In the lab, NiO4W (P2/c) shows an ordered moment of 2.25 μB (for Ni, by neutron diffraction, on a single crystal).
Task: estimate the WC result for wolframite-type NiO4W.
Answer: largest local magnetic moment (spin contribution) 1.548 Bohr magnetons